Simulation summary

Cr8Y7CaTe8O48 in P-1 by r2SCAN+U (remark: the magnetic order is undecided) -> magnetic moment 0.15 μB/atom
Ca2MgAsN in P21/m, (11-2) surface by r2SCAN meta-GGA -> surface energy 0.74 J/m2
Ca2RuO4 in Pbca by r2SCAN+rVV10 -> shear modulus 45 GPa, Young's modulus 124 GPa
BiCaS2F in P4/nmm by HSE06+D3 -> formation energy -1.93 eV/atom
monoclinic MoGd2O6 by r2SCAN+U -> density 7.07 g/cm³, energy above competing phases -51 meV/atom
TaCsS3 in P6_3mc by r2SCAN+rVV10 -> volume 27.5 Å³/atom
SOF2 in P21/c by r2SCAN+rVV10 -> bulk modulus 11 GPa
CuPbAsO4 in P-1 by r2SCAN+rVV10 -> volume 14.7 Å³/atom
PdCeAs(10-12) surface in P6_3/mmc by r2SCAN meta-GGA -> surface energy 1.02 J/m2
pyrite-type magnesium ditelluride by r2SCAN meta-GGA -> formation energy -0.71 eV/atom
Ba6Mg23 in Fm-3m by r2SCAN meta-GGA -> shear modulus 18 GPa, Young's modulus 43 GPa
AlHf2N MAX phase by DFT-LDA -> magnetic moment 0.00 μB/atom
Mg2BaO3 in Immm by r2SCAN meta-GGA -> magnetic moment 0.00 μB/atom
ordered ZnSnSb0.5As1.5 in C2, neutral Zn-site vacancy (V_Zn) by r2SCAN+rVV10 with the RPA's correction -> energy of a vacancy of Zn with the RPA's correction 1.98 eV
Li2C2N8·2H2O in P-1 by r2SCAN+D4 -> shear modulus 12 GPa, Young's modulus 32 GPa
L12 Ir3Sc(111) surface in Pm-3m by r2SCAN meta-GGA -> surface energy 2.21 J/m2
Zn8Cd3PbTe12 in P1 by HSEsol -> calculated band gap 1.27 eV
ordered Cu2Cd0.5Zn0.5SnS4(001) surface in P-42m by r2SCAN meta-GGA (remark: may be polar) -> surface energy 1.05 J/m2
ZnZrGe2(113) surface in P4/nmm by r2SCAN meta-GGA -> surface energy 1.23 J/m2
Tl3CsSe2 in C2/m by r2SCAN meta-GGA -> density 6.86 g/cm³, energy above competing phases 6 meV/atom, cohesive energy 2.69 eV/atom
Ga3ZnSm2 in Fmmm by r2SCAN meta-GGA -> shear modulus 44 GPa, Young's modulus 111 GPa
BiSn2Ga in R3m by r2SCAN+rVV10 -> shear modulus 23 GPa, Young's modulus 59 GPa
Ag8Mg15HgGa8Te32 in I-4 by HSEsol -> formation energy -0.66 eV/atom
NaSrYWO6 in F-43m by r2SCAN meta-GGA -> magnetic moment 0.00 μB/atom
Bi3HoSi6O18 in P3, NSP calculation by r2SCANh -> formation energy -2.68 eV/atom
AlGa17Ca18Se18S27 in P3m1 by HSE06 hybrid DFT -> calculated band gap with spin-orbit coupling 1.89 eV
Cu2MgTe2 in R-3m, no spin by r2SCAN+rVV10 -> formation energy -0.39 eV/atom
MnFeAl2 in Pmmm by r2SCAN meta-GGA -> largest atomic moment 3.30 μB, magnetisation 0.00 T, size of the spin polarisation at Fermi level 0.00 % [experiment: MnFeAl2 (alloy, Pm-3m): saturation moment per atom 0.44 μB (2 K, SQUID)]
ZnTiF6 in R-3 by DD-r2SCANH with spin-orbit coupling -> calculated band gap 9.48 eV
ordered Mg0.8Zn0.2Se in R3m by HSE06 hybrid DFT -> calculated least direct gap 3.02 eV, calculated band gap with spin-orbit coupling 2.89 eV
Ag8Cd4MnSn3Se12S4 in Cm by r2SCANh -> largest atomic moment 3.91 μB, magnetisation 0.04 T
TaTiSb in I4/mmm by r2SCAN meta-GGA -> shear modulus 44 GPa, Young's modulus 117 GPa